Simulation summary

| crystal | symmetry | case | theory | remark | result | observed |
|---|---|---|---|---|---|---|
| Mg2P2Se6 | R-3 | electrons | r2SCAN + SOC | - | absolute Seebeck coefficient S(T = 300 K) at doping level N = 1e+18 cm⁻³ -594 μV/K; absolute Seebeck coefficient S(T = 300 K) at doping level N = 1e+19 cm⁻³ -396 μV/K; absolute Seebeck coefficient S(T = 300 K) at doping level N = 1e+20 cm⁻³ -199 μV/K; absolute Seebeck coefficient S(T = 300 K) at doping level N = 1e+21 cm⁻³ -58 μV/K | - |
| LiAlAs2O7 | C2 | - | DFT (r2SCAN) | without LO-TO splitting | ω_max(Γ) 972 cm-1 | - |
| CaSn2O3 | Pnma | - | r2SCAN and r2SCAN+rVV10 | - | high-frequency dielectric constant 5.55; ε_ionic 5.36; refractive index 2.36; Δn 0.083; below-gap reflectance 0.163; electronic dipole polarizability 15.5 Å³ per formula unit | - |
| pyrite-type PtO₂ | - | - | DFT (r2SCAN) | has imaginary modes | maximum imaginary frequency in the phonon spectrum (given as negative) -97 cm-1 | - |
| La2Ni2In | P4/mbm | - | DFT (r2SCAN) | - | ħΩ_p 3.7 eV; vF,rms 0.41 ×10⁶ m/s; spin-summed density of states at the Fermi energy 0.69 per eV per atom; electron–phonon mass-enhancement parameter λ 0.71; electron–phonon transport coupling constant λtr 0.74; phonon energy ħω where cumulative λtr(ω) reaches λtr/2 8.3 meV | electron–phonon coupling constant 0.46 (single crystal, by McMillan's formula, McMillan equation) |
| CuGePS | R3m | holes | HSE06 + SOC | - | absolute Seebeck coefficient S(T = 300 K) at doping level N = 1e+18 cm⁻³ 505 μV/K; absolute Seebeck coefficient S(T = 300 K) at doping level N = 1e+19 cm⁻³ 310 μV/K; absolute Seebeck coefficient S(T = 300 K) at doping level N = 1e+20 cm⁻³ 133 μV/K; absolute Seebeck coefficient S(T = 300 K) at doping level N = 1e+21 cm⁻³ 36 μV/K | - |
| Ag₂CdZn₃Ga₂S₈ | P1, #1 | - | DFT (r2SCAN) | - | average self-force constant of Ag 50 N/m; average self-force constant of Cd 101 N/m; average self-force constant of Zn 101 N/m; average self-force constant of Ga 184 N/m; average self-force constant of S 148 N/m | - |
| BaSc2S4 | Cmcm | - | DFT (r2SCAN) | without LO-TO splitting | ω_max(Γ) 366 cm-1 | - |
| MgScInS₄ | Imma, #74 | - | DFT (r2SCAN) | - | maximum phonon wavenumber 404 cm-1; frequency of the highest longitudinal optical (LO) mode at the Γ point 404 cm-1; DOS-weighted average phonon frequency ωav 216 cm-1; Debye temp. (from avg. phonon frequency) 415 K; maximum phonon gap width Δω_max 0 cm-1; energy of zero-point lattice vibrations 40.2 meV atom⁻¹ | - |
| NaVSi2O6 | C2/c | - | r2SCAN+U | - | energy above the convex hull 0.0 meV atom⁻¹; mass per unit volume 3.51 g cm⁻³ | - |
| RbCrSe2 | R3m | at 600 K | DFT (r2SCAN) | - | upper cut-off frequency enclosing 50% of the integrated spectral thermal conductivity κ(ω) for 100 nm grains 72 cm-1; upper cut-off frequency enclosing 90% of the integrated spectral thermal conductivity κ(ω) for 100 nm grains 133 cm-1 | - |
| Ba₃MgMo₂O₉ | C2, #5 | - | r2SCAN+U | - | atomic volume 13 Å³/atom | - |